La2CoCrO6 (P2_1/c) | r2SCAN | density: 7.05 g/cm³ | energy above competing phases: 0 meV/atom | cohesive energy: 6.18 eV/atom
Rb3K11Br14 (Imm2) | r2SCAN+rVV10 | magnetic moment: 0.00 μB per atom
B2 PdCu | PBE | volume: 13.7 Å³ per atom; vs expt.: volume 13.34 Å³/atom (diffraction)
RbK4IO6 (Cm) | r2SCAN | magnetic moment: 0.00 μB per atom
Ti2Co3IrBe2 (Pn-3m) | r2SCAN | density: 8.75 g/cm³ | energy above competing phases: 35 meV/atom | cohesive energy: 5.24 eV/atom | states at Fermi level: 0.17 per eV per atom
mercurous sulfate (P2/c) | HSE06 | calculated least direct gap: 4.07 eV
LuCuMgTe3 (R3m) | HSE06 | calculated band gap: 1.22 eV
KNiF6 (R-3m) | r2SCAN+U | calculated band gap: 0.00 eV
strontium niobium oxynitride (Pmc2_1) | r2SCANh | calculated band gap: 2.63 eV; vs expt.: SrNbO2N (alloy, I4/mcm): band gap 1.9 eV (optical absorption edge)
Ti3NiB2 (Amm2) | r2SCAN | volume: 11.5 Å³ per atom
Zr3Cr2Ga3 (P6_3/mcm) | PBEsol | magnetic moment: 0.00 μB per atom
Ru2As (Pnma), compare: mixture | PBE | volume in PBE: 14.18 Å³ per atom | formation energy in PBE: -0.057 eV per atom
Tl2ZnFe(CN)6 (Fm-3m) | r2SCAN+rVV10 | calculated band gap: 2.65 eV
Na3Sc(BO3)2 (P-1) | r2SCAN | volume: 11.0 Å³ per atom; vs expt.: Na3Sc(BO3)2 (P21/c): volume 11.13 Å³/atom (153 K, diffraction)
NaFeCl4 (P212121) | r2SCAN+U | calculated least direct gap: 2.82 eV
CaH4B2O6 (C2/c) | r2SCAN+rVV10 | magnetic moment: 0.00 μB per atom